Within r2SCAN+rVV10, Zn2InCrS5 (No. 194) is found to have a volume per atom of 20.1 Å^3/atom.
ZnNiPtO4 (No. 74) was studied in r2SCAN+U, where its volume per atom equals 11.0 Å^3/atom.
orthorhombic LaTiO3 (No. 62) was studied in DFT-HSE06, where its volume per atom equals 12.5 Å^3/atom. In experiments on LaTiO3 (Pnma), the volume is 12.52 Å³/atom (diffraction).
Sr2ZnO2(SO4) (No. 4) was studied in DFT-r2SCAN, where its volume per atom equals 14.6 Å^3/atom.